akimotoite (MgO3Si) (R-3, rhombohedral) (-4.5% uniaxial deformation along [1-100]) was studied in HSE06 hybrid DFT, where its conduction-band effective mass equals 0.41 m_0.

C14H12N2O4 (P-1, triclinic) (at 1.5 GPa) was studied in sX-LDA (remark: doubtful: the cell's symmetry or starting geometry may have kept it from a lower structure), where its theoretical Eg equals 3.16 eV.

Within r2SCAN meta-GGA, Ga4SiSr2Zn3 (P-4m2, tetragonal) is found to have an atomic volume of 20.1 Å3/atom.

CrAu2Ni (I-4m2) was studied in DFT (PBEsol), where its length of lattice vector a equals 3.825 Å, its c-axis lattice parameter equals 7.898 Å, its crystallographic density Dx equals 14.51 g cm⁻³, its ⟨dNN⟩ equals 2.704 Å, its minimum first-shell distance around Au equals 2.704 Å and its longest center-to-vertex distance in the Au coordination polyhedron equals 2.749 Å.

Ag2MgSiTe4 (I-4, tetragonal) was studied in HSE06 hybrid DFT, where its crystallographic density Dx equals 5.155 g cm⁻³, its ⟨dNN⟩ equals 2.631 Å, its length of lattice vector a equals 6.385 Å, its c-axis lattice parameter equals 12.30 Å and its mean bond length between the Mg site and its 4 nearest neighbours equals 2.788 Å.

Within DFT (PBEsol), LiNbRuSi (F-43m, cubic) (remark: without LO-TO splitting) is found to have a highest phonon wavenumber at q = 0 (without LO–TO splitting) of 470 cm^-1.

Within HSE06+D3(BJ), C10H12N2O8S2 (P-1) is found to have an atomic volume of 10.4 Å3/atom. Experimentally, it has a volume of 10.53 Å³/atom (diffraction).

ZrRuFeSi (F-43m) was studied in optPBE-vdW, where its lowest zone-center optical phonon frequency (negative if imaginary) equals 221.3 cm^-1.

NiWSe4 (P2/c) was studied in r2SCAN meta-GGA, where its length of lattice vector a equals 5.431 Å, its lattice constant b equals 6.979 Å, its c-axis lattice parameter equals 6.092 Å, its crystallographic density Dx equals 8.034 g cm⁻³, its ⟨dNN⟩ equals 2.422 Å and its lattice parameter β (conventional cell) equals 91.54 degrees.

Within DFT (PBEsol), CoCu (Pm-3m, cubic) is found to have a maximum local spin moment of 1.434 Bohr magnetons.

CoPd2PtTe6 (R-3) (at 2 GPa) was studied in DFT (PBEsol), where its atomic volume equals 21.8 Å3/atom.

B2 AlIr (at 16 GPa) was studied in r2SCAN meta-GGA, where its length of lattice vector a equals 2.939 Å, its crystallographic density Dx equals 14.34 g cm⁻³, its ⟨dNN⟩ equals 2.545 Å, its minimum first-shell distance around Ir equals 2.545 Å, its longest center-to-vertex distance in the Ir coordination polyhedron equals 2.545 Å and its relative change in volume ΔV/V0 equals -5.418 %. Measurements on AlIr (B2, Pm-3m) at ambient pressure find a = 2.987 Å (Ir-rich, nominal 49 at.% Al, powder metallurgy alloy, XRD). Measurements on AlIr (Pm-3m) at ambient pressure find a density of 13.709 g/cm³ (X-ray).

Within PET-OMat-S (machine-learned potential), Cr6InSi (Pm-3, cubic) (under biaxial strain of +1% in the (001) plane) is found to have a strain energy per atom of 2.460 meV/atom and a ⟨σ∥⟩ (tension positive) of 3.082 GPa.

Within mBJ, MgO8Zn7 (Cm, monoclinic) (under biaxial strain of +1.6% in the (100) plane) is found to have a theoretical Eg of 2.83 eV.

Al3GaN4 (Imm2, orthorhombic) was studied in DFT-LDA, where its theoretical lowest direct band-gap energy E_dir equals 2.646 eV. Experimentally, Al0.75Ga0.25N (alloy, wurtzite, P63mc) has a band gap of 5.25 eV (film, 300 K, deep-UV photoluminescence).

Al6SSe3Te2 (P3m1, trigonal) was studied in HSE06+D3(BJ), where its ΔEf equals -0.65 eV per atom.